{"formula": "tetragonal Cu2BaS2", "xc": "r²SCAN+rVV10", "magnetization M [μ_B/atom]": 0.0}
{"formula": "rubidium lead bromide", "sg": "Pna2_1", "xc": "r²SCAN+rVV10", "magnetization M [μ_B/atom]": 0.0}
{"formula": "Cu3B4S8", "sg": "P-4", "xc": "DFT (PBE)", "magnetization M [μ_B/atom]": 0.0}
{"formula": "WPb2O5", "sg": "Cc", "xc": "DFT (r2SCAN)", "magnetization M [μ_B/atom]": 0.0}
{"formula": "Zn3KCs2As3", "sg": "P6_3/mcm", "xc": "DFT (r2SCAN)", "magnetization M [μ_B/atom]": 0.0}
{"formula": "Li5AsF2", "sg": "P4/nmm", "xc": "DFT (r2SCAN)", "magnetization M [μ_B/atom]": 0.0}
{"formula": "CaFeOS", "sg": "P63mc", "xc": "DFT (PBE)", "magnetization M [μ_B/atom]": 0.0}
{"formula": "MoVRbCl6", "sg": "P3m1", "xc": "r²SCAN+rVV10", "magnetization M [μ_B/atom]": 0.0}
{"formula": "ilmenite nickel titanate", "xc": "r²SCAN+rVV10", "magnetization M [μ_B/atom]": 0.0, "experimental value": "saturation moment per atom = 0.446 μB (in a saturating field, 1.5 K, pulsed-field magnetisation)"}
{"formula": "PdTl2Br4", "sg": "Pmma", "xc": "r²SCAN+rVV10", "magnetization M [μ_B/atom]": 0.0}
{"formula": "Ti3Zr3P2S4", "sg": "P3m1", "xc": "DFT (r2SCAN)", "remark": "the magnetic order is undecided", "magnetization M [μ_B/atom]": 0.1}
{"formula": "NaLuTe2", "sg": "R-3m", "xc": "DFT (PBE)", "magnetization M [μ_B/atom]": 0.0}
{"formula": "Th3Gd2O9", "sg": "P-3m1", "xc": "DFT (r2SCAN)", "magnetization M [μ_B/atom]": 0.0}
{"formula": "BiLaBa2O6", "sg": "C2/m", "xc": "DFT (PBE)", "magnetization M [μ_B/atom]": 0.0}
{"formula": "Li2Ge2O5", "sg": "Ccc2", "xc": "r²SCAN+rVV10", "magnetization M [μ_B/atom]": 0.0}
{"formula": "lead magnesium tungstate", "sg": "R3", "xc": "DFT (r2SCAN)", "magnetization M [μ_B/atom]": 0.0}
{"formula": "La2CuInSe5", "sg": "Cmc21", "xc": "r²SCAN+rVV10", "magnetization M [μ_B/atom]": 0.0}
{"formula": "CrNi2O5", "sg": "I4_1/amd", "xc": "r²SCAN+U", "magnetization M [μ_B/atom]": 0.0}
{"formula": "Sn2BrF3", "sg": "Cmcm", "xc": "r²SCAN+rVV10", "magnetization M [μ_B/atom]": 0.0}
{"formula": "Au3Tm", "sg": "I4/mmm", "xc": "DFT (PBE)", "remark": "4f moments left out", "magnetization M [μ_B/atom]": 0.0}
{"formula": "TcCoO3", "sg": "R3c", "xc": "r²SCAN+U", "magnetization M [μ_B/atom]": 0.0}
{"formula": "K3Co2O7P", "sg": "P1", "xc": "DFT (PBE)", "magnetization M [μ_B/atom]": 0.0}
{"formula": "La2MgPdO6", "sg": "R-3", "xc": "r²SCAN+rVV10", "magnetization M [μ_B/atom]": 0.0}
{"formula": "Al3Pt3Hf2", "sg": "P6_3/mmc", "xc": "DFT (PBE)", "magnetization M [μ_B/atom]": 0.0}